SevenNet-0 (machine-learned potential) run on FeIr3Ga2 (space group #123), under biaxial strain of -1% in the (110) plane finished: cell volume per atom = 14 Å3/atom
PET-OMAD-S (machine-learned potential) run on CaAg6Si2 (space group #123) finished: cell volume per atom = 18 Å3/atom
PBEsol run on ordered Ag5AuIn1.5Ga0.5 (space group #47) finished: cell volume per atom = 17 Å3/atom
HISS run on BaZn2 (space group #74) finished: cell volume per atom = 27 Å3/atom
r²SCAN run on ScSi2 (space group #225) finished: cell volume per atom = 20 Å3/atom [experiment: ScSi2 (P6/mmm): volume = 14.97 Å³/atom (diffraction)]
EAM (force field) run on Fe2Co5Ni (space group #139), [001] axis strained uniaxially by -2% finished: cell volume per atom = 11 Å3/atom
GFN1-xTB (tight binding) run on Ga4Al3N2As5 (space group Imm2) finished: cell volume per atom = 19 Å3/atom
SevenNet-l3i5 (machine-learned potential) run on TiPtO4 (space group P2/m) finished: cell volume per atom = 11 Å3/atom
SCAN+rVV10 run on Ti3AlN (space group #221), under biaxial strain of -1.5% in the (111) plane finished: cell volume per atom = 14 Å3/atom
PBEsol run on Ge4SOTe2 (space group Fmm2) finished: cell volume per atom = 25 Å3/atom
HSE06 run on Mg2Zn3S2Te3 (space group R3m) finished: cell volume per atom = 27 Å3/atom
r²SCAN run on Ti6PdPt (space group Pm-3) finished: cell volume per atom = 16 Å3/atom
HSE06 run on Al2TaN3O (space group Immm) finished: cell volume per atom = 12 Å3/atom
PBEsol run on Sc6Ni2Ru3 (space group #71) finished: cell volume per atom = 17 Å3/atom
rev-vdW-DF2 run on Sc3TeS2 (space group P-3m1) finished: cell volume per atom = 22 Å3/atom
LDA run on Nb2TiMo (space group #123), [001] axis strained uniaxially by +1% finished: cell volume per atom = 16 Å3/atom
r2SCAN+SOC run on Nb10Pb7 (space group P-31m), -2.4% biaxial strain in the (0001) plane finished: cell volume per atom = 21 Å3/atom
HISS run on Mn2Li3Au3 (space group #47) (remark: not the ground state) finished: cell volume per atom = 17 Å3/atom
PBEsol run on Co2Fe4Ni3 (space group C2/m) finished: cell volume per atom = 11 Å3/atom
PBEsol run on ordered Cs0.5Rb0.5LiS0.5Se0.5 (space group #38) finished: cell volume per atom = 34 Å3/atom
PBEsol run on half-Heusler TiPtGe, [110] axis strained uniaxially by +1.5% finished: cell volume per atom = 17 Å3/atom
r2SCAN+rVV10 run on Pb6S2SeTe3 (space group #47) finished: cell volume per atom = 31 Å3/atom
MACE-MPA-0 (machine-learned potential) run on Sc3AlO (space group #221), under biaxial strain of -1.5% in the (111) plane finished: cell volume per atom = 17 Å3/atom
PBEsol run on ordered MnPd2Si0.5Ge0.5 (space group #38), in the ferromagnetic phase finished: cell volume per atom = 14 Å3/atom
PBEsol run on Ru6Rh4CuNi (space group #156) finished: cell volume per atom = 13 Å3/atom
LDA+SOC run on WS2 (space group #187), under 1.5 GPa finished: cell volume per atom = 18 Å3/atom [experiment: WS2 (R3m) at ambient pressure: volume = 17.74 Å³/atom (diffraction)]
PBEsol run on W3Te4 (space group #176) finished: cell volume per atom = 23 Å3/atom
r²SCAN run on Sn6SiO8 (space group #216) finished: cell volume per atom = 19 Å3/atom [experiment: Sn6SiO8 (P63mc): volume = 18.77 Å³/atom (diffraction)]
r²SCAN run on TiBi (space group #221) finished: cell volume per atom = 22 Å3/atom
PBEsol run on Ti3Ir2PdZnIn2 (space group Amm2) finished: cell volume per atom = 16 Å3/atom
PBEsol run on CdGa4P4Se (space group #160) finished: cell volume per atom = 21 Å3/atom
PBEsol run on Fe3Co4Sn (space group #123) finished: cell volume per atom = 12 Å3/atom